Computed values

HSE06 gives Ag2PbGeS2Se2 (C2) a volume per atom of 25.2 Å³ per atom. r2SCAN-L gives tungsten diboride (WB₂) (R-3m) a volume per atom of 9.6 Å³ per atom. In experiments on WB2 (P6/mmm), the volume is 8.03 Å³/atom (diffraction). HSE12s gives Ge₃Si₅ (R3m) a volume per atom of 21.0 Å³ per atom. PBEsol predicts that SnSi₃ (P3m1) has a volume per atom of 23.3 Å³ per atom. PBEsol gives Zn₄SeTe₃ (R-3m) a volume per atom of 21.5 Å³ per atom. r2SCAN+rVV10 predicts that KCoO₂ (P4/nmm) ((001) biaxial strain, ε = +1%) (remark: not the ground state) has a volume per atom of 14.3 Å³ per atom. Experimentally, unstrained KCoO2 (P4/nmm) has a volume of 14.36 Å³/atom (diffraction). LDA predicts that SnGe₅ (P3m1) (at p = 6 GPa) has a volume per atom of 21.9 Å³ per atom. TM gives WNi₄Cu (F-43m) a volume per atom of 11.4 Å³ per atom. optB88-vdW predicts that HfZrGe2As2 (P4mm) has a volume per atom of 19.4 Å³ per atom. r²SCAN predicts that Ir₂AuZn₃ (P4/mmm) has a volume per atom of 14.2 Å³ per atom. PBEsol predicts that NiSbTe (Pmn21) has a volume per atom of 21.3 Å³ per atom. r²SCAN gives cubic caesium silver bismuth bromide (at p = 2 GPa) a volume per atom of 34.1 Å³ per atom. PBEsol gives LiKPdH₂ (I4mm) a volume per atom of 15.7 Å³ per atom. HISS predicts that MoTi₃CN (Amm2) has a volume per atom of 12.2 Å³ per atom. vdW-DF2 predicts that cuprous nitrate (CuNO₃) (R-3c) has a volume per atom of 11.1 Å³ per atom. PBEsol gives CsKCa₂P₂ (P4mm) a volume per atom of 32.1 Å³ per atom. EAM (force field) predicts that TiAl₂ (Cmmm) has a volume per atom of 17.1 Å³ per atom. When it is measured, the volume is 16.09 Å³/atom (diffraction). SevenNet-0 (machine-learned potential) gives Cu₂CdTiSTe₃ (Cm) a volume per atom of 27.3 Å³ per atom. TM predicts that ZrHfRu₂ (P4/mmm) has a volume per atom of 16.9 Å³ per atom. r²SCAN predicts that TiSn2O6 (P-31m) has a volume per atom of 11.3 Å³ per atom. PBEsol predicts that PdAl₂ (Fm-3m) has a volume per atom of 17.0 Å³ per atom. r2SCAN+SOC predicts that Ti₂Sn (P6₃/mmc) (at p = 4 GPa) has a volume per atom of 17.6 Å³ per atom. When Ti2Sn (P63/mmc) at ambient pressure is measured, the volume is 17.81 Å³/atom (diffraction). PBEsol gives Al₂PAs (P-4m2) a volume per atom of 21.6 Å³ per atom. PBEsol predicts that InGaP₂ (P3m1) has a volume per atom of 22.6 Å³ per atom.